DFT results

formula & space group & case & experiment & functional & result \\
\hline
UPt3B & P4mm & - & - & DFT-r2SCAN & volume 16.1 Å³/atom \\
NiSbS3 & #12 & - & - & r2SCAN+rVV10 & calculated excess of a free layer's least direct gap over its band gap 0.08 eV; depth of a free layer's highest filled level below the vacuum's 5.66 eV; step in the vacuum level across a free layer 0.00 eV; calculated excess of a free layer's band gap over the crystal's 0.41 eV; net moment of a free layer 0 μB per nm² \\
SnCdSbP & #9 & - & - & r2SCAN+rVV10 & energy of formation -0.09 eV/atom \\
Ba2PbUO6 & R-3 & - & - & r2SCAN+rVV10 & density 7.78 g/cm³; cohesive energy 6.02 eV/atom \\
Sb2TeSe2 & #160 & - & - & rev-vdW-DF2 & net moment 0.00 μB/atom \\
CoNiCa2N2 & #47 & - & - & DFT-r2SCAN & energy of formation -0.74 eV/atom \\
fluorite-type Ga2Au & - & - & - & DFT-r2SCAN & bulk modulus 88 GPa \\
Nb3InO9 & #4 & - & - & DFT-r2SCAN & density 5.26 g/cm³; energy above competing phases 86 meV/atom; cohesive energy 6.26 eV/atom \\
KVO3 & Pbcm & - & band gap = 3.1 eV (powder, 295 K, diffuse reflectance) & DFT-HSE06 & calculated least direct gap 4.62 eV \\
Sn12FePb3Te16(01-12) & #160 & - & - & r2SCAN+rVV10 & surface energy 0.44 J/m2 \\
Cu2InBS4 & I-4 & - & - & a calculation of effective masses (r2SCAN on HSE06's structure, without spin-orbit coupling) & mean hole mass 1.50 mₑ; hole mass in the lightest direction 1.35 mₑ; hole mass in the heaviest direction 1.95 mₑ; density-of-states mass of the holes 4.88 mₑ; holes' distance to the next band at their edge 0.82 eV; holes' least distance to the next band, among the states near their edge 0.01 eV \\
cubic ZrO2 & Fm-3m & no spin & ZrO2 (phase not stated): formation enthalpy = -1097.5 kJ/mol (298 K) & DFT-r2SCAN & energy of formation -3.70 eV/atom \\
Ga3Fe5(221) & #65 & - & - & DFT-r2SCAN & adsorption energy of O by r2SCAN -0.659 eV \\
Ta2FeBa3O9 & #164 & - & - & DFT-r2SCAN & calculated band gap 0.51 eV \\
ordered Mg0.2Cd0.8S & #119 & - & - & DFT-HSE06 & calculated band gap 2.48 eV \\
ThCu2Ge2 & I4/mmm & - & - & DFT-r2SCAN & density 9.55 g/cm³; energy above competing phases -48 meV/atom; cohesive energy 4.81 eV/atom; states at Fermi level 0.31 per eV per atom \\